{"compound": "TiTe5 (titanium telluride)", "space_group": "No. 8", "method": "r2SCAN+rVV10", "heat of formation [eV per atom]": -0.4}
{"compound": "K3PuSi2O7", "space_group": "Cmcm", "method": "DFT-r2SCAN", "heat of formation [eV per atom]": -2.8}
{"compound": "NaAg2Np3S8 (sodium silver neptunium sulfide)", "space_group": "No. 160", "method": "r2SCAN+rVV10", "heat of formation [eV per atom]": -1.3}
{"compound": "C14H11ClF3N", "space_group": "No. 2", "method": "r2SCAN+rVV10", "heat of formation [eV per atom]": -0.3}
{"compound": "RbWO(P2O7)", "space_group": "P21/c", "method": "r2SCAN+U", "heat of formation [eV per atom]": -2.4}
{"compound": "Tl2CaHfO6 (thallium calcium hafnium oxide)", "space_group": "No. 146", "method": "DFT-r2SCAN", "heat of formation [eV per atom]": -2.2}
{"compound": "PbCd2Ni6Te3O18", "space_group": "P63/m", "method": "r2SCAN+U", "heat of formation [eV per atom]": -1.3}
{"compound": "Nd-Ni-Ga compound NdNiGa4", "space_group": "No. 63", "method": "DFT-r2SCAN", "heat of formation [eV per atom]": -0.6}
{"compound": "L21 SnMnCo2", "method": "DFT-r2SCAN", "heat of formation [eV per atom]": -0.1, "observed": "formation enthalpy -62.41 kJ/mol (powder, 298 K, high-temperature direct synthesis calorimetry)"}
{"compound": "RbKNaAs (rubidium potassium sodium arsenide)", "space_group": "No. 164", "method": "r2SCAN+rVV10", "heat of formation [eV per atom]": -0.5}
{"compound": "Ag3PtBr8 (silver platinum bromide)", "space_group": "No. 21", "method": "r2SCAN+rVV10", "heat of formation [eV per atom]": -0.4}
{"compound": "Tl2Sr3I8 (thallium strontium iodide)", "space_group": "No. 12", "method": "r2SCAN+rVV10", "heat of formation [eV per atom]": -1.5}